Q: What does DFT-r2SCAN give for hcp Hf in P63/mmc (-1% biaxial strain in the (10-10) plane)?
A: The density of electronic states g(E) within roughly 0.2 eV on either side of the Fermi level is 0.663 states/eV per atom, the Fermi velocity averaged over the Fermi surface is 4.656 10⁵ m/s, the orientationally averaged unscreened plasma frequency is 4.349 eV, the direction-averaged resistivity scaling figure of merit (ρ_0λ) is 13.83 10⁻¹⁶ Ω m², the energy relative to the unstrained structure is 2.813 meV per atom and the average in-plane normal stress (+ tensile, − compressive) is -2.229 GPa.

Q: What does MACE-MPA-0 (machine-learned potential) give for MgIn4GaO8 in R3m?
A: The mean atomic volume is 13.2 Å3/atom.

Q: What does HSEsol give for Mg2V2O7 (magnesium pyrovanadate) in C2/m?
A: The mean atomic volume is 11.7 Å3/atom.
As measured, Mg2V2O7 (P-1) has a volume of 12.13 Å³/atom (diffraction).

Q: What does DFT-r2SCAN give for KSc2NbO6 in C2/m (remark: without LO-TO splitting)?
A: The highest optical phonon frequency at Γ is 803 cm^-1.